| formula | symmetry | case | functional | calculated VBM–CBM gap [eV] | experiment |
|---|---|---|---|---|---|
| Mg2GeZnO4 | Amm2 | - | DFT-PBE | 1.33 | - |
| monoclinic In2GaAlO6 | Cm, No. 8 | +3% biaxial strain parallel to (001), zero out-of-plane strain | HSE06+D4 | 2.68 | - |
| tetragonal tantala (Ta2O5) | I4/mmm, No. 139 | - | DFT-PBEsol | 1.60 | Ta2O5 (phase not stated): band gap 4.0 eV |
| h-boron nitride | - | (0001) biaxial strain, ε = +1.2% | HSE06@PBE | 4.71 | unstrained BN (hexagonal, P63/mmc): band gap 5.97 eV (single crystal) |
| InTe | P63/mmc | -0.75% uniaxial strain along [11-20] | PBE0 | 1.40 | InTe (P63/mmc): band gap 2.1 eV (film, 1 layer, scanning tunnelling spectroscopy) |
| InLiSe | C2/m | at 4 GPa | DFT-PBE | 0.00 | - |
| high-temperature tetragonal niobium oxide phosphate | - | initial space group P4/nmm | DFT-PBEsol | 3.27 | - |
| tetragonal LaTiO2S | P4/mmm, No. 123 | at a pressure of 8 GPa | DFT-PBE | 0.00 | - |
| Al2Te3 | P61 | at 2 GPa | DFT (LDA) | 0.84 | Al2Te3 (phase not stated) at ambient pressure: band gap 2.4 eV |
| tetragonal W2NiCuAl4 | P4/mmm, No. 123 | (001) biaxial strain, ε = +0.8% | WC | 0.00 | - |
| germanium monoselenide (GeSe) | - | 2D sheet | DFT-HSE06 | 1.26 | - |
| cubic InTiF4 | P-43m, No. 215 | - | DFT-HSE06 | 0.46 | - |